PBEsol+SOC run on Ti-Fe-Al compound TiFe₂Al (No. 123), -2.25% biaxial strain in the (100) plane finished: calculated band gap = 0.0 eV
MS0 run on Mn₂N (manganese nitride) (No. 58) finished: atomic volume = 10 Å3/atom
PBEsol run on HfZr2Pt4Bi4 (Aem2) finished: energy relative to the I4̄2m ordering = 4.246 meV/atom
optB88-vdW run on Bi₃InS₆ (bismuth indium sulfide) (No. 36) finished: calculated band gap = 1.5 eV
MACE-MPA-0 (machine-learned potential) run on Mn-Al compound MnAl (No. 123) finished: atomic volume = 13 Å3/atom
HSEsol run on Sn₂PtS₆ (tin platinum sulfide), nanosheet finished: calculated Eg^dir = 2.751 eV
r2SCAN+SOC run on Li₂CdSTe (No. 156), +4.5% biaxial strain in the (0001) plane finished: effective mass of electrons = 0.17 m_e
HSE06 run on Ca-Ag-Pb compound CaAgPb₂ (No. 129) (remark: doubtful) finished: N(E) within ~0.2 eV of EF = 0.433 states/eV per atom
r2SCAN run on Hf-Cd-Al compound Hf₅Cd₄Al (No. 123), +1.5% biaxial strain in the (001) plane (remark: doubtful) finished: E_strained − E_unstrained = 2.756 meV/atom
r2SCAN run on Ag-Cu-Au-Sn compound AgCuAuSn (No. 47) finished: N(E) within ~0.2 eV of EF = 0.287 states/eV per atom
PBEsol run on Fe-Pd-Rh compound FePd₂Rh (No. 119) finished: orbital magnetic moment of the most magnetic element = 0.059 μ_B
r2SCAN run on Al₇P₆Sb (No. 8) finished: hole conductivity effective mass (directional harmonic mean) = 0.359 m_e
OFR2 run on Ir-Pt-Ni-Al compound IrPtNi₄Al₆ (No. 107) finished: atomic volume = 12 Å3/atom
HSE06+D3 run on CdI2-type SiS₂ finished: atomic volume = 18 Å3/atom [experimental value: SiS2 (I-42d): volume = 21.34 Å³/atom (diffraction)]
r2SCAN run on Cs₂TeO₂F₄ (No. 139), at 1 GPa (remark: doubtful: two programs disagree under PBEsol) finished: atomic volume = 21 Å3/atom
HISS run on Sc-Rh-Al compound ScRh₄Al₃ (No. 166) finished: calculated band gap = 0.0 eV